BN (space group F$\bar{4}$3m), uniaxial strain ∥ [001]: +2.4% by r²SCAN → frequency of the lowest Γ-point optical mode (negative values denote imaginary frequencies) 1007 1/cm, directionally averaged lattice thermal conductivity κ$_{L}$ at 300 K 757.4 W/mK, κ$_{L}$ perpendicular to c at 300 K 761.2 W/mK, κ$_{L}$,c(300 K) 749.9 W/mK, Tr(κ$_{L}$)/3 at 300 K with zero isotopic mass variance 1689 W/mK; vs lab value: unstrained BN (cubic, F-43m): thermal conductivity = 6 W/(cm K) (polycrystal), thermal conductivity = 6 W/(cm K), or 600 W/(m K) (300 K); unstrained BN (zincblende, F-43m): thermal conductivity = 7.4 W/(cm K)
K$_{2}$BaO$_{2}$ (space group P$\bar{3}$m1) by LDA → CBM effective mass 0.38 m0
Sr$_{2}$Cu$_{2}$MgO$_{2}$S$_{2}$ (space group I4/mmm) by AM05 → computed minimum direct energy gap 1.613 eV
Sr$_{2}$Mg$_{3}$AsP$_{7}$ (space group Cm) by r²SCAN → heat of formation -0.71 eV per atom
BaPdSi$_{2}$Ge (space group Fmm2) by vdW-DF2 → computed E$_{gap}$ 0.00 eV
BeCdGe2As4 (space group I-4), +2% uniaxial strain along [001] by PBEsol → mean atomic volume 22.3 Å^3/atom
SrCu$_{2}$O$_{3}$ (space group Pmmn), uniaxial strain ∥ [001]: -0.5% by PBEsol → longest center-to-vertex distance in the Sr coordination polyhedron 2.617 angstrom, mean transverse normal strain 0.046 %
GaAl$_{3}$N$_{3}$P (space group Amm2), uniaxial strain ∥ [010]: -1% by r2SCANh → computed minimum direct energy gap 0.522 eV
BaPb3SbSe2Br (space group Immm) by HSE06 → CBM effective mass 0.18 m0
Hf2IrCu (space group Fm-3m), on the lattice of Hf2FeCu by PET-OMat-S (machine-learned potential) (remark: without LO-TO splitting) → highest Γ-point phonon frequency 160 1/cm
HfIr (space group Cmmm) by r²SCAN → lattice parameter a 6.423 angstrom, b-axis lattice constant 7.060 angstrom, cell parameter along the c axis 3.058 angstrom, theoretical density 17.76 g/cm^3, mean nearest-neighbour distance 2.767 angstrom, average distance from Hf to its 14 nearest neighbors 3.025 angstrom
Cd$_{4}$Al$_{2}$AsPN$_{8}$ (space group Pm) by PET-OMat-S (machine-learned potential) → aggregate shear-wave velocity V$_{S}$ 3.406 km s⁻¹, Debye temperature from elastic constants 482.9 K
NiAl$_{4}$Ge (space group P4/mmm) by r²SCAN → density of states within about 0.2 eV of the Fermi energy 0.283 states/eV per atom
Sc$_{2}$Ag$_{2}$AlGa (space group Amm2) by rVV10 → density of states within about 0.4 eV of the Fermi energy 0.684 states/eV per atom
Au$_{2}$InBS$_{4}$ (space group I$\bar{4}$) by PBEsol+D3(BJ) (remark: doubtful: it includes the strain energy of another functional's geometry) → heat of formation -0.27 eV per atom
Cu$_{2}$Te$_{2}$S (space group C2/m), under biaxial strain of -1.5% in the (001) plane by PBEsol → frequency of the lowest Γ-point optical mode (negative values denote imaginary frequencies) 34.48 1/cm
KInS (space group Cmcm) by r²SCAN → frequency of the lowest Γ-point optical mode (negative values denote imaginary frequencies) 51.34 1/cm
HfTi5C3 (space group P31m) by PBEsol → frequency of the lowest Γ-point optical mode (negative values denote imaginary frequencies) 171.2 1/cm
skippenite (Bi2Se2Te) (space group R-3m), -1.5% biaxial strain in the (0001) plane by r2SCAN+D3(BJ) (remark: without LO-TO splitting) → highest Γ-point phonon frequency 178 1/cm; vs lab value: unstrained Bi2Se2Te (rhombohedral tetradymite-type, R-3m): highest zone-centre phonon = 159 cm⁻¹ (300 K, polarised micro-Raman)
SrPtZn2 (space group R-3m), on the lattice of SrPtAl2 by r²SCAN → ρ$_{0λ}$ within the basal plane 10.77 10⁻¹⁶ Ω m², ρλ figure of merit for c-axis transport 52.90 10⁻¹⁶ Ω m²
Li$_{3}$Tl (space group Fm$\bar{3}$m), under biaxial strain of -0.5% in the (111) plane by HSE06 (remark: without LO-TO splitting) → highest Γ-point phonon frequency 349 1/cm
Mg$_{2}$Hg$_{2}$ZnSe$_{5}$ (space group R3m) by PET-OMat-S (machine-learned potential) → C$_{44}$ 15.07 GPa, Poisson's ratio (Voigt–Reuss–Hill average) 0.333, longitudinal acoustic velocity (polycrystalline average) 3.519 km s⁻¹, aggregate shear-wave velocity V$_{S}$ 1.761 km s⁻¹, Debye temperature from elastic constants 194.2 K
NbS$_{2}$ (space group R$\bar{3}$m) by LDA → computed E$_{gap}$ 0.00 eV; vs lab value: NbS2 (phase not stated): band gap = 0 eV (a metal, no gap)
Li$_{4}$Br$_{2}$IClF$_{4}$ (space group Amm2) by DD-PBE0 → computed E$_{gap}$ 3.79 eV
Na2ZnSnSTe3 (space group Cm), with the lattice vectors of Ag2ZnSnSTe3 by r²SCAN (remark: without LO-TO splitting) → highest Γ-point phonon frequency 338 1/cm
Sr$_{2}$CN$_{2}$F$_{2}$ (space group P$\bar{3}$m1), +1% [1$\bar{1}$00] uniaxial strain, lateral dimensions fixed by PBEsol → ΔE vs. the undeformed cell 0.498 meV per atom, σ (uniaxial, tension positive) 0.960 GPa
Ga$_{3}$AlP$_{2}$Sb$_{2}$ (space group P3m1) by PBEsol+D3(BJ) → density of states within about 0.2 eV of the Fermi energy 0.033 states/eV per atom
K2MgSiS4 (space group I-42m) by vdW-DF-C09 → mean atomic volume 22.5 Å^3/atom
RbBC (space group P6$_{3}$/mmc) by PBEsol → heat of formation 0.40 eV per atom
Al$_{2}$S$_{2}$Se (space group C2/m) by PET-MAD-S 1.6+D3(BJ) (machine-learned potential) → bulk modulus B 37 GPa
BaAg$_{2}$ (space group P6/mmm) by HSEsol → mean atomic volume 29.1 Å^3/atom; vs lab value: BaAg2 (Imma): volume = 27.99 Å³/atom (293 K, diffraction)
NiSi$_{2}$P$_{3}$ (space group Imm2), uniaxial strain ∥ [100]: +1% by PBEsol → frequency of the lowest Γ-point optical mode (negative values denote imaginary frequencies) 130.3 1/cm